First-principles data

Task: estimate the r²SCAN result for tetragonal NbRh2Zn (I4/mmm).
Answer: volume 14.6 Å³ per atom

Q: What does r²SCAN give for tetragonal LaPuO2Te (I4mm)?
A: The volume is 21.5 Å³ per atom.

Q: What does r²SCAN give for monoclinic Ca2Ir2In3Ga (Cm)?
A: The volume is 21.6 Å³ per atom.

Task: estimate the r²SCAN result for monoclinic Pt2CuSi4 (Cc).
Answer: volume 15.9 Å³ per atom

Task: estimate the r2SCAN+U result for monoclinic BaCoWO6 (C2).
Answer: volume 14.3 Å³ per atom

Task: estimate the r²SCAN result for tetragonal Ti3Ni4Ga (P4/mmm).
Answer: volume 13.0 Å³ per atom

Q: What does r²SCAN give for tetragonal YBi(PO4)2 (I-4m2)?
A: The volume is 12.5 Å³ per atom.

Task: estimate the r²SCAN result for U2Ni2In (P4/mbm).
Answer: volume 19.7 Å³ per atom

Q: What does r2SCAN+rVV10 give for monoclinic C13H14Cl2N2Zn (P21/m)?
A: The volume is 10.3 Å³ per atom.

Q: What does r²SCAN give for tetragonal VPd6Ag (P4/mmm)?
A: The volume is 14.9 Å³ per atom.

Task: estimate the r²SCAN result for Co3Sn5Ge (C2/m).
Answer: volume 20.6 Å³ per atom

Q: What does r2SCAN+rVV10 give for monoclinic PbPtO4 (C2/m)?
A: The volume is 12.4 Å³ per atom.

Task: estimate the r²SCAN result for hexagonal Zr5AgSb3 (P63/mcm).
Answer: volume 21.4 Å³ per atom

Q: What does r²SCAN give for LaCoGe3 (Cmmm)?
A: The volume is 19.4 Å³ per atom.
When LaCoGe3 (I4mm) is measured, the volume is 18.67 Å³/atom (diffraction).

Q: What does r²SCAN give for monoclinic Ba2AgBiO6 (C2/m)?
A: The volume is 15.7 Å³ per atom.

Task: estimate the r2SCAN+rVV10 result for CsRb2ZrCl8 (P2/m).
Answer: volume 29.8 Å³ per atom

Task: estimate the r2SCAN+rVV10 result for orthorhombic SrLaAgSe3 (Cmcm).
Answer: volume 27.2 Å³ per atom

Q: What does r²SCAN give for Yb5Pt2 (C2/c)?
A: The volume is 26.7 Å³ per atom.

Q: What does r²SCAN give for hexagonal YIr2B (P6222)?
A: The volume is 15.7 Å³ per atom.

Q: What does r²SCAN give for VRhGa2 (P4/mmm)?
A: The volume is 14.1 Å³ per atom.

Q: What does r²SCAN give for tetragonal SrSc4Zn5 (P4/mmm)?
A: The volume is 20.1 Å³ per atom.

Q: What does r2SCAN+rVV10 give for triclinic C20H28CuN10O8 (P-1)?
A: The volume is 8.9 Å³ per atom.

Q: What does r2SCAN+U give for CrTiO3(OH) (Pmc21)?
A: The volume is 9.7 Å³ per atom.

Q: What does r²SCAN give for Co2Pd (I4/mmm)?
A: The volume is 12.3 Å³ per atom.